1. ScPd3 in P63/mmc: r²SCAN EFG V_zz (Sc) -0.47 ×10²¹ V/m², Sc quadrupolar asymmetry parameter η_Q 0.00, unsigned quadrupole coupling constant (QCC) of Sc 2.50 MHz, Sc NQR frequency ν_NQR (highest line) 0.536 MHz, EFG V_zz (Pd) -4.97 ×10²¹ V/m², Pd quadrupolar asymmetry parameter η_Q 0.34
2. TlGeRuO₆ in P312: HSE calculated energy gap 2.14 eV
3. Sc2Ti4O9 in Cc: r²SCAN+U ΔE_f -3.39 eV per atom
4. RbKUBr₆ (rubidium potassium uranium bromide) in P3̄1c: r²SCAN+U energy above the convex hull 27 meV/atom, mass density 3.64 g/cc
5. CaFe₂O₄ (calcium iron oxide) in Cmcm: r²SCAN+U slope of E_g versus pressure -6.3 meV/GPa, calculated ∂E_g/∂(ln V) 1.13 eV, calculated slope of the minimum direct gap vs. ln(V/V_0) 0.97 eV, volume dependence of the magnetic moment, ∂ln m/∂ln V 0.10, bulk modulus of elasticity 178 GPa; vs lab value: CaFe2O4 (Pnma): bulk modulus = 159 GPa (single crystal, single-crystal X-ray diffraction under pressure)
6. TlBa2CuHgO5 in I4mm: r²SCAN bulk modulus of elasticity 62.4 GPa
7. SrLaAu3 in Cmcm: r²SCAN single-crystal elastic constant C44 18.1 GPa, single-crystal elastic constant C55 28.3 GPa, single-crystal elastic constant C66 15.5 GPa
8. BaNiCuGe (barium nickel copper germanide) in R3m: r²SCAN unscreened intraband plasma energy 3.94 eV, minimum Drude plasma frequency over polarization directions 1.34 eV, position of the lowest plasmon resonance 11.05 eV, −ε′/ε″ (633 nm) 0.22, solar absorptance α_s (opaque) 47 %, fraction of daylight transmitted by a 10-nm-thick film 41 %
9. Nb9PdAs7 in P-6: r²SCAN first-neighbor distance r(Pd–As) 2.49 Å, first-neighbor distance r(Nb–As) 2.61 Å
10. RbLiSnS₂ (rubidium lithium tin sulfide) in C2/m: r²SCAN+rVV10 V/N 26.9 Å³/atom
11. La₄Mg₃Pd intermetallic in P4/mmm: r²SCAN σ_abs/V for a small spherical nanoparticle in water at λ = 400–700 nm 21 μm²/μm³, σ_abs/V for a small spherical nanoparticle in water at λ = 700–1350 nm 5.8 μm²/μm³
12. Ba₂AuZrTe₅ (barium gold zirconium telluride) in Cmc2₁: r²SCAN+rVV10 EFG V_zz (Zr) -4.35 ×10²¹ V/m², Zr quadrupolar asymmetry parameter η_Q 0.17, unsigned quadrupole coupling constant (QCC) of Zr 18.5 MHz, Zr NQR frequency ν_NQR (highest line) 5.52 MHz
13. Hf₂WFe₅B₂ (hafnium tungsten iron boride) in P4/mbm: r²SCAN 2p-projected electron count per B site in the occupied bands 2.7, occupied B 2p band center relative to the Fermi level -4.20 eV
14. K2BiNpO6 in Fm-3m: r²SCAN first-neighbor distance r(Np–O) 2.02 Å, first-neighbor distance r(Bi–O) 2.31 Å, first-neighbor distance r(K–O) 3.06 Å
15. Ga2VI8 in C2/m: r²SCAN+U+rVV10 shifted to the HSE06 gap refractive index along the b axis at 589 nm 2.14, principal refractive index at 589 nm (27° from a) 2.25, index of refraction at 589 nm for light polarized 25° from the c-axis 2.30
16. LaNiPt₂Al₄ intermetallic in R3̄m: r²SCAN density of states at the Fermi level 0.56 per eV per atom
17. V₂Se₃S in Pm: r²SCAN+rVV10 bare plasma frequency ω_pl 1.90 eV, √⟨v_F²⟩ 2.69 ×10⁵ m/s, ρ_0λ product 44.1 ×10⁻¹⁶ Ω m², lowest plasma frequency ω_p 1.24 eV, Drude plasma energy (maximum over directions) 2.33 eV, resistivity–mean free path product along the best axis 32.1 ×10⁻¹⁶ Ω m²
18. Ba₂Fe₂O₅ (barium iron oxide) in P4/mmm: r²SCAN+U shifted to the HSE06 gap static index of refraction (electronic only) 2.16, optical permittivity ε_opt 4.66, index of refraction at 589 nm 2.26, birefringence in the long-wavelength limit 0.097, birefringence at 589 nm 0.135, direct absorption edge (α = 1 μm⁻¹) 3.49 eV
19. HgCdS2 in Pna21: r²SCAN + SOC E_g (r2SCAN+SOC) 0.72 eV
20. Y₂Ag₆Al intermetallic in P3̄m1: r²SCAN 4d-projected electron count per Y site in the occupied bands 2.0, occupied Y 4d band center relative to the Fermi level -2.25 eV, 4d-projected electron count per Ag site in the occupied bands 9.8, occupied Ag 4d band center relative to the Fermi level -5.19 eV, 3p-projected electron count per Al site in the occupied bands 2.8, occupied Al 3p band center relative to the Fermi level -2.83 eV
21. Pb₅Zr₃Ti₂O₁₅ (lead zirconium titanium oxide) in R3m: r²SCAN + SOC valence-band spin splitting 9 meV, linear spin-splitting coefficient for holes 0.35 eV Å, energy separation of the spin-split conduction bands 9 meV, linear spin-splitting coefficient of the conduction band 0.23 eV Å
22. Ba7AgGa5Se15 in P31c: r²SCAN+rVV10 shifted to the HSE06 gap ordinary index n_o at 589 nm (E ⊥ c) 2.56, n_c(589 nm) 2.59
23. K₂Ru(NO)(NO₂)₂Cl₃ in P2₁/m: r²SCAN single-crystal elastic constant C11 19.3 GPa, single-crystal elastic constant C12 15.6 GPa, single-crystal elastic constant C13 13.7 GPa, single-crystal elastic constant C22 31.8 GPa, single-crystal elastic constant C23 13.9 GPa, single-crystal elastic constant C33 21.3 GPa
24. CePt₂Sn intermetallic in P6₃/mmc: HSE calculated energy gap 0.00 eV
25. YScPt₆ intermetallic in P4/mmm: r²SCAN average interband ε₂ between 800 and 2500 nm 20
26. SrMg4Pd in Pmma: r²SCAN density of states at the Fermi level 0.52 per eV per atom
27. Y₄GaAl₁₂ intermetallic in Im3̄m: r²SCAN EFG V_zz (Y) 6.19 ×10²¹ V/m², Y quadrupolar asymmetry parameter η_Q 0.00, EFG V_zz (Ga) 0.00 ×10²¹ V/m²
28. BaLaCuRuO₆ in P1: r²SCAN single-crystal elastic constant C45 1.9 GPa, single-crystal elastic constant C46 4.0 GPa, single-crystal elastic constant C56 -5.5 GPa
29. MgSn2Sb2 in Cmc21: r²SCAN+rVV10 real part of the dielectric function at 633 nm -2.8, imaginary permittivity ε″ at 633 nm 36
30. Mg30CoSnO32 in P4/mmm: r²SCAN+U net magnetization 0.00 μB/atom
31. Na2TcF6 in P-3m1: r²SCAN θ_CW -14 K
32. CeCd(AsO4)2 in I-4m2: r²SCAN V/N 13.4 Å³/atom